According to MACE-MPA-0 (machine-learned potential), NbOsO4 (space group #65) (uniaxial [100] strain of -1%) has an elastic strain energy of 0.647 meV/atom and a tension-positive uniaxial stress of -1.780 GPa.
According to r2SCAN, cubic iron(III) fluoride (space group #221) (ε_biax = -0.8% in the (001) plane) has a volume of 14.2 Å3/atom. In experiments on unstrained FeF3 (R-3c), the volume is 12.98 Å³/atom (diffraction).
At the PET-OMat-S (machine-learned potential) level, Au2PbS3 (space group #9) (uniaxial strain ∥ [010]: +1%, transverse dimensions constant) (remark: doubtful) shows an elastic strain energy of 0.112 meV/atom and a tension-positive uniaxial stress of 0.116 GPa.
At the PBEsol level, Hg2MgZnS4 (space group #156) (P3m1-ordered, unlike-pair fraction 20%) shows a volume of 23.2 Å3/atom.
According to PBEsol, ordered Mg0.5Zn0.5O (space group #12) (same cell size and shape as MgMnO2) has a hole conductivity effective mass (directional harmonic mean) of 1.113 m_0.
At the PET-MAD-S 1.6 (machine-learned potential) level, monoclinic hafnia (ε_biax = -3% in the (010) plane) shows an elastic strain energy of 17.23 meV/atom and an average of the two in-plane principal stresses (tension taken as positive) of -8.004 GPa.
According to PBEsol, YSc2N3 (space group #164) has a volume of 12.2 Å3/atom.
At the PBEsol level, Ge2SiN4 (space group #9) shows an isotropic shear modulus μ (Hill approximation) of 113.2 GPa, a Young's modulus (Voigt–Reuss–Hill average) of 289.1 GPa, a Poisson's ratio (Voigt–Reuss–Hill average) of 0.277, a H_V (empirical estimate) of 17.09 GPa and a longitudinal sound speed in the polycrystalline material of 8.504 km/s.
At the PET-MAD-S 1.6 (machine-learned potential) level, TaNb2C3 (space group Immm) (remark: without LO-TO splitting) shows a maximum zone-center phonon frequency (no LO-TO splitting) of 587 cm-1.
According to PBE, TiNbRu2 (space group #225) (remark: doubtful) has an average DOS within approximately ±0.2 eV of the Fermi level of 0.895 states/eV per atom.
At the PBEsol level, SnGe2SiO8 (space group Cmm2) shows an a-axis length of 6.241 Å, a cell length b of 6.355 Å, a unit-cell parameter c of 5.858 Å, a density ρ of 6.004 g/cm^3 and an average nearest-neighbor distance ⟨d_NN⟩ of 1.852 Å.
At the PBE level, C5Si3 (space group #156) (external pressure of 2 GPa) shows a density ρ of 3.288 g/cm^3, an average nearest-neighbor distance ⟨d_NN⟩ of 1.740 Å and an average C-site bond length (4 nearest neighbors) of 1.646 Å.
According to LDA, awaruite (Ni3Fe) has a magnetic moment per atom of 1.17 μ_B/atom. When it is measured, the saturation moment per atom is 1.183 μB (magnetic induction).
At the LDA level, beta-tin monoselenide (ε_biax = +1% in the (010) plane) shows an elastic strain energy of 2.244 meV/atom and an average of the two in-plane principal stresses (tension taken as positive) of 1.393 GPa.
At the PET-OMAD-S (machine-learned potential) level, Cs2Tl2BrCl5 (space group I4mm) (remark: without LO-TO splitting) shows a maximum zone-center phonon frequency (no LO-TO splitting) of 215 cm-1.
According to r2SCAN, InAl2BAs4 (space group #156) has an average DOS within approximately ±0.2 eV of the Fermi level of 0.031 states/eV per atom.
According to PET-MAD-S 1.6 (machine-learned potential), double perovskite LiLa2TaO6 (ε_biax = -1% in the (001) plane) has a volume of 12.7 Å3/atom.
According to PET-OMat-S (machine-learned potential), Sc2CH2 (space group #119) has an E_form of -0.27 eV atom⁻¹.
According to MACE-MPA-0 (machine-learned potential), Ti2TaNbCo8 (space group #160) (uniaxial [11-20] strain of +4.5%) has a volume of 12.8 Å3/atom.
At the r2SCAN+rVV10 level, HfTaNbSe6 (space group #156) shows an average DOS within approximately ±0.2 eV of the Fermi level of 0.462 states/eV per atom.
At the vdW-DF-C09 level, β-Nb2N (space group P-31m) shows an average DOS within approximately ±0.2 eV of the Fermi level of 0.385 states/eV per atom.
At the rev-vdW-DF2 level, WNbSe2Te2 (space group #156) (remark: doubtful) shows an average DOS within approximately ±0.4 eV of the Fermi level of 0.489 states/eV per atom.
According to LDA, γ-titanium monohydride (space group #131) (external pressure of 7.5 GPa) has an a-axis length of 2.826 Å, a unit-cell parameter c of 4.496 Å, a density ρ of 4.522 g/cm^3, an average nearest-neighbor distance ⟨d_NN⟩ of 1.805 Å, a shortest Ti–neighbor distance in the first coordination shell of 1.805 Å and a longest Ti bond length in the first coordination shell of 1.805 Å.
At the LDA level, ScYAl2O6 (space group #164) (external pressure of 5 GPa) shows a hole conductivity effective mass (directional harmonic mean) of 1.093 m_0.